Within r2SCAN, Al₈Mn₄Y in I4/mmm is found to have a net spin moment of 0.0 μ_B/atom.

CuCs₂As₂O₇ in Imm2 was studied in r2SCAN, where its net spin moment equals 0.0 μ_B/atom.

MnCu₂CaO₆ in C2/m was studied in r2SCAN+U, where its net spin moment equals 0.0 μ_B/atom.

Within r2SCAN+D3, AuCuRb₂Cl₆ in I4/mmm is found to have a net spin moment of 0.0 μ_B/atom.

Within r2SCAN, PbCaSr in R3̄m is found to have a net spin moment of 0.0 μ_B/atom.

When Mn2YBaO5 (P4/nmm) is measured, the saturation moment per atom is 0.1056 μB (powder, magnetization). Mn₂YBaO₅ in P4/mmm was studied in r2SCAN, where its net spin moment equals 0.0 μ_B/atom.

Within r2SCAN, Re4As6S3 in R3m is found to have a net spin moment of 0.0 μ_B/atom.

Within r2SCAN+rVV10, InSc₂CsSe₄ in R3̄m is found to have a net spin moment of 0.0 μ_B/atom.

Co₂Na₃O₆ in Fdd2 was studied in r2SCAN (remark: the magnetic order is undecided), where its net spin moment equals 0.3 μ_B/atom.

Ga₄Ba₃Ge₂H₄ in P3m1 was studied in r2SCAN, where its net spin moment equals 0.0 μ_B/atom.

NaB2CN in Pmma was studied in r2SCAN, where its net spin moment equals 0.0 μ_B/atom.

W₂TaLuB₈ in P6/mmm was studied in r2SCAN, where its net spin moment equals 0.0 μ_B/atom.

rhombohedral perovskite TiHgO₃ in R3̄c was studied in r2SCAN, where its net spin moment equals 0.0 μ_B/atom.

Within PBE, Al₂Ni₄Zr₂ScSi₂ in Immm is found to have a net spin moment of 0.0 μ_B/atom.

Within r2SCAN, LiB in Fd3̄m is found to have a net spin moment of 0.0 μ_B/atom.

CoNiKTe₂ in I4̄m2 was studied in r2SCAN+rVV10, where its net spin moment equals 0.0 μ_B/atom.

Li₂KP in Pmmn was studied in HSE06, where its net spin moment equals 0.0 μ_B/atom.

Cs2ThF6 in Imm2 was studied in HSE06, where its net spin moment equals 0.0 μ_B/atom.

Nb₃Cl₈ in P3m1 was studied in r2SCAN+rVV10, where its net spin moment equals 0.0 μ_B/atom.

CdC₂N₂ in P3̄m1 was studied in r2SCAN, where its net spin moment equals 0.0 μ_B/atom.

CO₂Br₂ in C2/m was studied in r2SCAN+rVV10, where its net spin moment equals 0.0 μ_B/atom.

Ir3H8 in Pm-3m was studied in r2SCAN, where its net spin moment equals 0.0 μ_B/atom.

BaH2 in P4/nmm was studied in r2SCAN+rVV10, where its net spin moment equals 0.0 μ_B/atom.

Os₄YB₄ in P4₂/n was studied in PBE, where its net spin moment equals 0.0 μ_B/atom.